Compound  Symmetry  System  Theory  Remark  Volume per atom [A^3/atom]  observed
AgRbCsSb  Ama2  -  PET-OMAD-S (machine-learned potential)  -  38.4  -
potassium ozonide  P21  -  MACE-MPA-0 (machine-learned potential)  doubtful: it relaxed to a cell whose proportions differ from the given one's by over 8%  18.4  KO3 (I4/mcm): volume = 16.35 Å³/atom (diffraction)
GaCu2Ti  P4/mmm  -  vdW-DF-cx  -  13.5  -
β-beryllium monoxide  -  -  PBEsol  -  7.1  volume = 6.97 Å³/atom (diffraction)
Pb2SrHf2O7  I4/mmm  -  PBEsol  -  14.6  -
CdHgSTe  P3m1  -  vdW-DF3-opt2  -  30.5  -
elemental rhodium  I4/mmm  -  MS-B86bl  -  14.0  Rh (Fm-3m): volume = 13.75 Å³/atom (diffraction)
AlInBeTeSe3  P1  under 1.5 GPa  r²SCAN  -  25.2  -
Ir4EuSrGe4  Cmmm  -  MACE-MPA-0 (machine-learned potential)  -  19.3  -
Al5P4Sb  R3m  -  r²SCAN  -  22.1  -
MgCd3STe3  P3m1  -  PET-MAD-S 1.6+D3(BJ) (machine-learned potential)  -  31.6  -
Zn3BeTe4  I-42m  -  MACE-MPA-0 (machine-learned potential)  -  28.0  -
Cu4SrBa3Sb4  C2/m  -  SevenNet-l3i5 (machine-learned potential)  -  28.8  -
KRbAg2ZrTe4  P2  -  r²SCAN  -  35.0  -
SnAu4Pd  C2/m  -  HSE06  -  17.8  -
Ba3SiSe5  I4/mcm  -  mBEEF  -  31.3  -
RbKCs2O4Cl2  Cm  -  PBEsol  -  27.4  -
InAl4P5  R3m  -  PBEsol  -  21.4  -
Al2GaIn3N6  P3m1  biaxial ε_∥ = +2.4%, (0001) plane  HSE06  -  13.5  -
Al3AgTi2  Cmmm  -  r²SCAN  -  16.0  -
LiNaTeO4  I-4  uniaxial strain ∥ [110]: +1.6%  B3LYP  -  16.9  -
Ni2PdGe4  R-3m  -  HSE06  -  15.1  -
GaIn2As3  P3m1  -  LDA  -  26.0  -
PdCoNb  Imm2  -  r²SCAN  -  14.4  -
zinc tin diarsenide  R3m  -  vdW-DF-cx  -  25.7  ZnSnAs2 (I-42d): volume = 25.04 Å³/atom (diffraction)
KInMoWO8  P3m1  -  rMS-RPBEl  -  20.0  -
Ga2In5P5As2  R3m  under 3 GPa  r²SCAN+D3(BJ)-ATM  -  23.7  -
tetragonal lithium metaborate  -  -  SOGGA  -  7.1  LiBO2 (P21/c): volume = 9.26 Å³/atom (diffraction)
zirconium diantimonide  P4/nmm  -  PET-OMAD-S (machine-learned potential)  -  23.8  ZrSb2 (Pnnm): volume = 24.13 Å³/atom (diffraction)
HfSi2C3  P3m1  -  r²SCAN  -  12.1  -
CsNaLiTaS4  I-4  at 4 GPa  MACE-MPA-0 (machine-learned potential)  -  25.1  -
Sn2SeS  Pm  -  rVV10  -  27.2  -